Calculated properties

| compound | space group | system | theory | remark | result | experiment |
|---|---|---|---|---|---|---|
| SnPbSSe | - | nanosheet, under an in-plane biaxial strain of +1.5% | DFT (LDA) | doubtful | electron affinity (EA) 3.7 eV | - |
| NbGe2Sb | P3m1 | - | DFT (LDA) | - | atomic volume 24 Å3/atom | - |
| CoSb2 | Pnnm | - | DFT (PBE) | - | atomic volume 21 Å3/atom | - |
| ZrTi3Si4 | Pm | +1.5% biaxial strain in the (001) plane | DFT (LDA) | - | theoretical E_g 0.0 eV | - |
| Sn2Pb2SeTe3 | Pm | - | rev-vdW-DF2 | - | hole effective mass m_h* harmonically averaged over directions 0.210 mₑ | - |
| Ni3Pd | Pmmn | - | MEAM (force field) | - | atomic volume 12 Å3/atom | - |
| Ga4N3Cl3 | - | sheet, +2% uniaxial strain along a shortest lattice vector, other dimensions held | PBE+D3(BJ) | doubtful | electron affinity (EA) 4.3 eV | - |
| Zn4S3Se | P3m1 | - | CHGNet 0.3.0 (machine-learned potential) | without LO-TO splitting | highest Γ-point phonon frequency 301 cm^-1 | - |
| ZrBr | R-3m | - | vdW-DF-cx | - | average Fermi velocity 1.885 10⁵ m/s | - |
| NiAg | R-3m | - | DFT (r2SCAN) | - | density of states within about 0.2 eV of the Fermi energy 0.884 states/eV per atom; average Fermi velocity 3.860 10⁵ m/s; spin polarization around the Fermi energy -61.59 %; maximum site-projected spin moment 0.490 μB | - |
| HfMoN2 | P-6m2 | at 9 GPa | LAK | - | density of states within about 0.2 eV of the Fermi energy 0.223 states/eV per atom; average Fermi velocity 2.146 10⁵ m/s | - |
| Cs2MnTe2 | Ibam | -4.5% uniaxial strain along [010], other dimensions held | DFT (r2SCAN) | - | net spin moment 1.0 μB per atom | - |
| VMnCoAl | F-43m | at the lattice parameters of NbMnCoAl | PW91 | - | theoretical E_g 0.0 eV | - |
| CdZnS2 | Ima2 | under biaxial strain of -3% in the (100) plane | Stillinger-Weber (force field) | - | atomic volume 21 Å3/atom | - |
| Ti2TaWN4 | P3m1 | - | MACE-MPA-0 (machine-learned potential) | - | lowest zone-center optical phonon frequency (negative if imaginary) 84.37 cm^-1 | - |
| cubic Mg2Si | - | - | GW (G₀W₀@PBE) | - | theoretical E_g 0.6 eV | band gap 0.78 eV (0 K) |
| Pb3ZrTi2O9 | P4mm | +2.4% strain applied along the [001] axis | DFT (PBE) | - | atomic volume 15 Å3/atom | - |
| NaLiMn2S4 | Pm | - | MACE-MPA-0 (machine-learned potential) | - | bulk modulus 28 GPa | - |
| Cr3Si-type Mo3Pt | - | - | PET-MAD-S 1.6 (machine-learned potential) | - | atomic volume 16 Å3/atom | volume 15.50 Å³/atom (diffraction) |
| CsAgO | I4/mmm | - | DFT (LDA) | doubtful | hole effective mass m_h* harmonically averaged over directions 2.366 mₑ | - |
| W2Mo2Se7Te | Pm | +1% biaxial strain in the (001) plane | PBE+D3(BJ) | - | atomic volume 21 Å3/atom | - |
| Sc4YN5 | C2/m | - | DFT (PBEsol) | - | formation energy -2.0 eV per atom | - |
| GaScBAs3 | P6_3mc | - | PBE+D3(BJ) | - | atomic volume 17 Å3/atom | - |
| AgPd6AuSn4 | P-3m1 | at 3 GPa | DFT (r2SCAN) | - | atomic volume 17 Å3/atom | - |